First-principles data

As measured, PtAs2 (Pa-3) has a volume of 17.71 Å³/atom (diffraction).
Q: What does PET-OMAD-S (machine-learned potential) give for cubic platinum diarsenide (Pa-3)?
A: The volume is 17.9 Å³/atom.

Task: estimate the PBE+D3(BJ) result for rhombohedral As5BGa4 (R3m).
Answer: volume 21.6 Å³/atom

Q: What does PBEsol give for orthorhombic cobalt zinc arsenide (Co3Zn3As2) (Pmm2)?
A: The volume is 13.5 Å³/atom.

Q: What does r2SCAN give for Ge2Si5C5 (Cm)?
A: The energy of formation is 0.57 eV/atom.

Task: estimate the MACE-MPA-0+D3(BJ) (machine-learned potential) result for Na2ZnSnO4 (P1).
Answer: bulk modulus 101 GPa

Q: What does PBEsol give for tetragonal Li2Ga5 intermetallic (P4/mbm) (remark: doubtful: the k-mesh, or the interpolation on it, may be too coarse)?
A: The density of states within about 0.4 eV of the Fermi level is 0.322 states/eV per atom.

Task: estimate the PBEsol result for rhombohedral Co3Cu4 intermetallic (R-3m) (+3% (0001) biaxial strain).
Answer: strain normal to the (0001) plane -1.877 %

Task: estimate the PBEsol result for orthorhombic sodium lanthanum zirconium oxide (NaLaZr2O6) (Imm2) (+3.6% (001) biaxial strain).
Answer: longest distance from La to its first shell of neighbours 2.459 Å and strain normal to the (001) plane -2.765 %

Q: What does rSCAN give for monoclinic hafnium zirconium nitride (HfZrN2) (Cm)?
A: The density of states within about 0.4 eV of the Fermi level is 0.308 states/eV per atom.

Task: estimate the PBE+D3(BJ) result for rhombohedral BiSbTe3 (R-3m) (R-3m ordered phase, 0% dissimilar pairs).
Answer: volume 32.5 Å³/atom

Task: estimate the PBE result for hexagonal RuIr intermetallic (P-6m2) (-2% (0001) biaxial strain).
Answer: volume 13.7 Å³/atom

Q: What does PBE give for monoclinic GeSi3Ti3Zr (Pm) (-0.75% (001) biaxial strain)?
A: The lattice constant a is 5.091 Å, the lattice constant b is 3.688 Å, the lattice constant c is 6.763 Å, the density is 5.123 g/cm³, the mean distance to the nearest neighbour is 2.533 Å and the shortest distance from Ge to its first shell of neighbours is 2.507 Å.

Q: What does PET-MAD-S 1.6 (machine-learned potential) give for orthorhombic NbW2Mo intermetallic (Cmm2) (-2% (010) biaxial strain)?
A: The energy relative to the unstrained cell is 14.35 meV/atom and the mean in-plane stress, positive in tension is -7.142 GPa.

Q: What does HSE06@PBE give for monoclinic Be2STe3Zn2 (Cm) (+3% (001) biaxial strain)?
A: The calculated band gap is 1.95 eV.

Task: estimate the LAK result for monoclinic GeSi9 (Cm) (under uniaxial strain of -2% in the [010] direction).
Answer: mean electron mass 0.28 m_e

Task: estimate the MACE-MPA-0 (machine-learned potential) result for HfZrNb2N4 (Pmm2).
Answer: shear modulus (Hill average) 161.7 GPa, Young's modulus (Hill average) 413.0 GPa, Poisson's ratio (Hill average) 0.278, longitudinal speed of sound in a polycrystal 7.490 km/s, transverse speed of sound in a polycrystal 4.156 km/s and elastic Debye temperature 613.4 K